| crystal | space group | case | measured | theory | remark | result |
|---|---|---|---|---|---|---|
| cubic perovskite CsCdF3 | - | ε_biax = +1% in the (001) plane | - | DFT (PBEsol) | without LO-TO splitting | highest Γ-point phonon frequency 396 cm^-1 |
| CsCl-type AgCd | - | - | - | DFT (PBEsol) | - | D(E) averaged from about 0.2 eV below to about 0.2 eV above EF 0.237 states/eV per atom; mean carrier speed at the Fermi energy 14.95 10⁵ m/s |
| Al3B2P2As3 | R3m | - | - | AM05 | - | conduction-band effective mass 0.37 m_e |
| rhombohedral Hf3NbC4 | No. 166 | - | - | DFT (PBE) | - | E_f -0.9 eV atom⁻¹ |
| rhombohedral AlF3 | - | ε_biax = +3% in the (0001) plane | unstrained AlF3 (R-3c): band gap 11.0 eV (approximate value) | DFT (PBE) | - | computed band gap Eg 7.2 eV |
| tetragonal NaLaTi2O6 | No. 121 | ε_biax = -2.4% in the (001) plane | - | MS2 | - | E(ε) − E(0) 15.10 meV atom⁻¹; mean in-plane stress σ∥ (positive = tensile) -8.832 GPa |
| 1T-NbS2 | No. 164 | - | NbS2 (P-3m1): a = 3.42, c = 5.938 Å (film, 293 K, synchrotron powder XRD); NbS2 (rhombohedral, R3m): density 4.4 g/cm³ (298 K) | rVV10 | - | mass density 4.378 g/cm^3; average nearest-neighbor distance 2.505 angstrom; a-axis lattice constant 3.409 angstrom; unit-cell parameter c 5.917 angstrom; mean Nb-site bond distance (CN = 6) 2.505 angstrom |
| RuNiCuAl | P4mm | +2% uniaxial strain along [001], other dimensions held | - | DFT (PBEsol) | - | average nearest-neighbor distance 2.491 angstrom; min. Ru–1NN distance 2.560 angstrom; maximum first-shell bond length around ruthenium 2.916 angstrom |
| orthorhombic MnFe2Co2Ni7 | No. 47 | - | - | PET-OMat-S (machine-learned potential) | - | Voigt–Reuss–Hill shear modulus 89.47 GPa; E_Hill 229.3 GPa; Poisson's ratio from the Hill-averaged bulk and shear moduli 0.281; polycrystalline longitudinal elastic wave velocity vl 5.822 km/s; polycrystalline transverse sound velocity 3.211 km/s; Debye temperature derived from elastic moduli 477.7 K |
| tetragonal Pb2ZrSnO6 | No. 99 | - | - | r2SCAN meta-GGA | - | computed band gap Eg 2.8 eV |
| Hf3WSi2 | C2 | - | - | DFT-LDA | - | D(E) averaged from about 0.4 eV below to about 0.4 eV above EF 0.567 states/eV per atom |
| KTlTeCl6 | P42/mmc | at 4.5 GPa | - | DFT (PBE) | - | computed smallest direct gap 2.219 eV |